DFT results

Q: What does DFT-PBEsol give for MgPb3SnS5 (R3m) (-2.4% uniaxial strain along [0001])?
A: The V/N is 23.5 Å^3/atom.

Q: What does DFT-HSE06 give for chalcopyrite cadmium silicon diarsenide (remark: without LO-TO splitting)?
A: The highest-frequency Γ mode without LO–TO splitting is 395 cm^-1.

Task: estimate the WC result for TiNb (I4/mmm).
Answer: electronic DOS in a window of about ±0.2 eV centered on the Fermi energy 1.833 states/eV per atom

Q: What does DFT-PBEsol give for Y3RuZn2 (P4/mmm)?
A: The formation energy from the elements is -0.35 eV/atom.

Q: What does DFT (LDA) give for RbAgAlF6 (C2)?
A: The V/N is 16.0 Å^3/atom.

Task: estimate the PET-OMat-S (machine-learned potential) result for Pd5ZnAs (P4/mmm).
Answer: bulk elastic modulus 145 GPa

Q: What does DFT-HSE06 give for NiAs-type scandium monotelluride (P6_3/mmc) (-2% uniaxial strain along [1-100])?
A: The calculated electronic band gap is 0.00 eV.

Q: What does DFT-PBEsol give for Co2HfGa (P4/mmm) (+3% biaxial strain in the (001) plane) (remark: without LO-TO splitting)?
A: The highest-frequency Γ mode without LO–TO splitting is 225 cm^-1.

Q: What does DFT-r2SCAN give for rubidium dibromoiodate (P6_3/mmc)?
A: The electron effective mass is 0.89 mₑ.

Task: estimate the r2SCAN+rVV10+SOC result for Ti3B4 (Immm).
Answer: V/N 9.6 Å^3/atom

Q: What does DFT-r2SCAN give for CaPdAgSi2 (I-4m2)?
A: The ρ0λ along c is 9.040 10⁻¹⁶ Ω m².

Q: What does DFT-PBEsol give for Sc2SiGeO7 (Cm) (-0.75% biaxial strain in the (001) plane)?
A: The static dielectric constant ε0 is 11.6.

Task: estimate the G0W0+BSE result for BaCaMo2O8 (I-4).
Answer: binding energy of the lowest zero-momentum exciton 1.847 eV, lowest bright exciton energy 4.914 eV and 589 nm refractive index with excitonic contributions included 1.925

Task: estimate the AM05 result for Cr2InB2 (Cmmm) (+4.5% uniaxial strain along [010]).
Answer: electronic DOS in a window of about ±0.2 eV centered on the Fermi energy 0.722 states/eV per atom

Q: What does PET-OMat-S (machine-learned potential) give for Ge3STe2 (Cm)?
A: The lowest zone-centre optic mode frequency (negative when imaginary) is 55.74 cm^-1.

Q: What does HSE12s+SOC give for TiTa2Mo6 (P-31m)?
A: The electronic DOS in a window of about ±0.2 eV centered on the Fermi energy is 0.525 states/eV per atom.

Task: estimate the PET-OMat-S+D3(BJ) (machine-learned potential) result for InAl2Te3 (C2/m).
Answer: lowest zone-centre optic mode frequency (negative when imaginary) 34.12 cm^-1

Q: What does RS-DDH give for rhombohedral tetraaluminium tricarbide (+1% uniaxial strain along [11-20])?
A: The calculated electronic band gap is 2.06 eV.
As measured, unstrained Al4C3 (R-3m) has a band gap of 3.0 eV (approximate value).

Q: What does DFT-PBEsol give for CaCu2 (Imma) (on the lattice of CaAu2)?
A: The ⟨dNN⟩ is 2.739 Å and the avg. NN distance at the Cu site (10 neighbors) is 3.027 Å.

Q: What does DFT-HSE06 give for Pb5CdS6 (P-3m1)?
A: The lattice parameter along the a axis is 4.159 Å, the c-axis lattice parameter is 20.38 Å, the ρ is 7.295 g/cm3 and the ⟨dNN⟩ is 2.926 Å.

Q: What does DFT-PBEsol give for Zr4Mo (I4/m)?
A: The bulk elastic modulus is 105 GPa.

Q: What does HISS give for TaNi6Sn (P4/mmm)?
A: The lowest zone-centre optic mode frequency (negative when imaginary) is 118.1 cm^-1.

Q: What does DFT-HSE06 give for GaAl3N4 (Cm) (-0.5% biaxial strain in the (001) plane)?
A: The calculated direct gap Eg,dir is 4.964 eV.
Measurements on Al0.75Ga0.25N (alloy, wurtzite, P63mc) find a band gap of 5.25 eV (film, 300 K, deep-UV photoluminescence).

Task: estimate the DFT (LDA) result for IrAg7 (Fm-3m) (remark: without LO-TO splitting).
Answer: highest-frequency Γ mode without LO–TO splitting 217 cm^-1

Task: estimate the DFT-r2SCAN result for Al2AsSb (R3m) (+2% uniaxial strain along [0001]).
Answer: V/N 26.4 Å^3/atom

Task: estimate the DFT-PBEsol result for Ti3Bi2 (R-3m).
Answer: electronic DOS in a window of about ±0.2 eV centered on the Fermi energy 0.678 states/eV per atom, G_VRH 39.34 GPa, Young's modulus E in the Hill approximation 102.9 GPa, C11 148.3 GPa, C12 68.57 GPa and C13 56.66 GPa

Q: What does MS1 give for rutile GeO2 (P42/mnm) (+6.75% shear strain between [001] and [110])?
A: The E_strain is 16.08 meV per atom and the shearing stress is 9.095 GPa.

Q: What does r2SCAN+rVV10 give for Ba2CoGa (R3m) (-0.5% uniaxial strain along [11-20]) (remark: doubtful)?
A: The mean magnitude of the group velocity on the Fermi surface is 1.960 10⁵ m/s.

Task: estimate the DFT-PBEsol result for In2GaTe3 (P-3m1) (+1% biaxial strain in the (0001) plane).
Answer: electron-phonon resistivity at 300 K 24.3 uOhm cm

Task: estimate the PET-OMat-S+D3(BJ) (machine-learned potential) result for MgVI4 (R-3m) (+2.4% uniaxial strain along [11-20]) (remark: without LO-TO splitting).
Answer: highest-frequency Γ mode without LO–TO splitting 282 cm^-1

Task: estimate the DFT-HSE06 result for Ag2CdVS2Te2 (Fmm2).
Answer: lowest zone-centre optic mode frequency (negative when imaginary) 35.81 cm^-1

Q: What does DFT-HSE06 give for Mg5STe4 (I-4)?
A: The lowest zone-centre optic mode frequency (negative when imaginary) is 65.44 cm^-1.